Calculated properties

We ran GGA-PBEsol on MgZnSSe [P-4m2] (remark: without LO-TO splitting) and found that its top zone-centre optical mode is 378 cm-1.
We ran rVV10 on InSb (indium monoantimonide) [P4/nmm, #129] (on the lattice of InBi) (remark: doubtful) and found that its electronic density of states near the Fermi level (within about 0.2 eV) is 0.382 states/eV per atom and its ⟨vF⟩ is 5.046 10⁵ m/s.
We ran MS0 on SrLi2GeS2Se2 [C2, #5] (+2% biaxial strain in the (001) plane) and found that its theoretical electronic band gap is 2.27 eV.
Measurements on unstrained HfSiO4 (amorphous) find a static permittivity of 15. When reidite-type hafnium(IV) silicate (+2.4% biaxial strain in the (110) plane, other dimensions held) is calculated with GGA-PBEsol, the static dielectric constant ε0 is 16.3.
We ran HSE06+D3(BJ) on In3AsS2Se4 [Cm] and found that its theoretical minimum direct band gap is 1.221 eV and its hole effective mass (harmonic mean over directions) is 0.494 m0.
When NbCo2Zn [Fm-3m] (+1.2% biaxial strain in the (001) plane) is calculated with optB88-vdW, the theoretical electronic band gap is 0.00 eV.
When CoPd5 [P-62m, #189] (+0.75% biaxial strain in the (10-10) plane) is calculated with GGA-PBEsol, the electronic density of states near the Fermi level (within about 0.2 eV) is 1.381 states/eV per atom, the degree of spin polarisation around EF is -71.03 %, the highest spin magnetic moment among all atomic sites is 2.225 μ_B, the strain energy is 1.466 meV/atom and the mean in-plane normal stress in the tension-positive convention is 2.261 GPa.
When Ge3S3SeTe2 [P31m, #157] (on the lattice of Hf3S3SeTe2) is calculated with rVV10, the electronic density of states near the Fermi level (within about 0.2 eV) is 0.734 states/eV per atom.
When CoFe4 [C2/m] is calculated with GGA-PBEsol (remark: doubtful), the theoretical electronic band gap is 0.00 eV.
When Y2Se3 [C2/c] is calculated with PET-MAD-S 1.6 (machine-learned potential), the mean atomic volume is 28.8 Å3/atom.
When RbTcF6 [Fm-3m] (+2% biaxial strain in the (110) plane) is calculated with r²SCAN, the crystallographic density Dx is 2.369 g/cc, the mean nearest-neighbour distance is 1.991 Å, the shortest Rb–X distance (X in the first shell) is 2.800 Å, the longest Rb–neighbour distance in the first coordination sphere is 2.896 Å and the out-of-plane strain normal to (110) is -2.118 %.
In experiments on TiPt3 (Pm-3m), the volume is 14.80 Å³/atom (diffraction). We ran r²SCAN+rVV10 on L12 TiPt3 [Pm-3m, #221] and found that its mean atomic volume is 14.9 Å3/atom.
When PdCu2 [C2/m, #12] (at 2 GPa) is calculated with PET-OMat-S (machine-learned potential), the mean atomic volume is 12.9 Å3/atom.
When CdZrIrNi [F-43m, #216] is calculated with DFT-LDA, the electronic density of states near the Fermi level (within about 0.2 eV) is 0.614 states/eV per atom and the ⟨vF⟩ is 4.512 10⁵ m/s.
We ran BEEF-vdW on CdNbNi2 [P4/mmm, #123] and found that its electronic density of states near the Fermi level (within about 0.2 eV) is 0.775 states/eV per atom, its G_VRH is 41.29 GPa, its E_VRH is 111.9 GPa, its C11 is 161.2 GPa, its C12 is 102.6 GPa and its C13 is 118.6 GPa.
When Ni6CoSb [P-6m2, #187] is calculated with DFT-LDA, the electronic density of states near the Fermi level (within about 0.2 eV) is 1.192 states/eV per atom, the degree of spin polarisation around EF is -53.68 % and the highest spin magnetic moment among all atomic sites is 1.699 μ_B.
We ran GGA-PBEsol on InAl2NP2 [Imm2, #44] (remark: doubtful) and found that its average high-frequency dielectric constant is 8.813, its lattice thermal conductivity (κxx + κyy + κzz)/3 at room temperature is 25.90 W/m-K, its direction-averaged lattice contribution to the thermal conductivity at room temperature with every element isotopically pure is 25.96 W/m-K and its polarization-averaged long-wavelength refractive index is 2.969.
When SiC2N4 [Pn-3m] (at 4 GPa) is calculated with HSE, the mean atomic volume is 20.2 Å3/atom.
When CaBiPO6 [P312, #149] is calculated with MACE-MPA-0 (machine-learned potential), the C44 is 39.16 GPa, the Poisson's ratio (Hill) is 0.293, the polycrystalline P-wave velocity is 5.636 km/s, the transverse acoustic velocity vT in polycrystalline form is 3.048 km/s and the ΘD (elastic) is 433.4 K.
We ran HSE06+BSE on HfZrN2O [I4mm] (at 12 GPa) and found that its BSE refractive index at 589 nm is 2.484.
When Ta2CN [P3m1, #156] (-1% biaxial strain in the (0001) plane) is calculated with r²SCAN, the a-axis lattice constant is 3.219 Å, the length of lattice vector c is 5.941 Å, the crystallographic density Dx is 12.09 g/cc, the mean nearest-neighbour distance is 2.036 Å, the shortest N–X distance (X in the first shell) is 2.032 Å and the longest N–neighbour distance in the first coordination sphere is 2.094 Å.
Experiment gives Si2N2O (Cmc21) a volume of 11.81 Å³/atom (diffraction). When Si2N2O [Cmc21] is calculated with r²SCAN+D3(BJ)-ATM, the mean atomic volume is 11.8 Å3/atom.
When CdHg3Se3Te [Cm, #8] is calculated with GGA-PBEsol, the formation energy from the elements is -0.25 eV per atom.
We ran HISS on Cs2TeBr4I2 [I4/mmm, #139] and found that its mean atomic volume is 41.0 Å3/atom.